* monoclinic Ba2TiO4 in P21/c, #14: RPBE energy of formation -2.89 eV per atom [experiment: formation enthalpy -2243 kJ/mol]
* orthorhombic KFeO2 in Pbca, #61: BLYP energy of formation -1.69 eV per atom [experiment: formation enthalpy -691 kJ/mol (298 K, thermochemical tables)]
* LaTe3 in Cmcm: r²SCANh energy of formation -1.28 eV per atom
* β-NaBH4 in P42/nmc, #137: revPBE energy of formation -0.29 eV per atom [experiment: NaBH4 (Fm-3m): formation enthalpy -189 kJ/mol (298.15 K, quoted from the HSC 5.1 thermochemical database)]
* orthorhombic NaSc(SeO3)2 in Pnma, #62: B3LYP energy of formation -1.84 eV per atom
* monoclinic CsBiGeS4 in P21/c, #14: RPBE energy of formation -0.64 eV per atom
* β-Ga2O3 in C2/m: BEEF-vdW, with its ensemble's spread energy of formation -1.82 eV per atom [experiment: formation enthalpy -1080 kJ/mol (298 K)]
* Y3Fe5O12 in Ia-3d: HSE06 energy of formation -2.53 eV per atom [experiment: formation enthalpy -4980 kJ/mol (cubic garnet, powder, 298 K, oxide melt drop solution calorimetry)]
* tetragonal NbIr in P4/mmm, #123: vdW-DF3-opt2 energy of formation -0.55 eV per atom
* zircon-type LuPO4 in I41/amd: revPBE+D3 energy of formation -2.94 eV per atom [experiment: formation enthalpy -1956 kJ/mol (powder, 298.15 K, oxide-melt solution calorimetry)]
* AlB2-type ThSi2: vdW-DF2 energy of formation -0.31 eV per atom [experiment: formation enthalpy -174.1 kJ/mol (hexagonal, 298 K)]
* demicheleite-(Cl) (BiSCl) in Pnma, #62: revTPSS energy of formation -0.70 eV per atom [experiment: formation enthalpy -208 kJ/mol (give or take 0.023, at 298 K, from decomposition pressures)]
* Ba3Ta2Se9 in P21/c: PBEsol energy of formation -1.29 eV per atom
* orthorhombic TlPbI3 in Cmcm, #63: SCAN energy of formation -0.67 eV per atom
* α-WB in I41/amd: HSE06+D3 energy of formation -0.45 eV per atom [experiment: formation enthalpy -17 kcal/mol (298 K)]
* hexagonal Nd3Ga3Ge2O10S3 in P-62c, #190: revTPSS energy of formation -2.15 eV per atom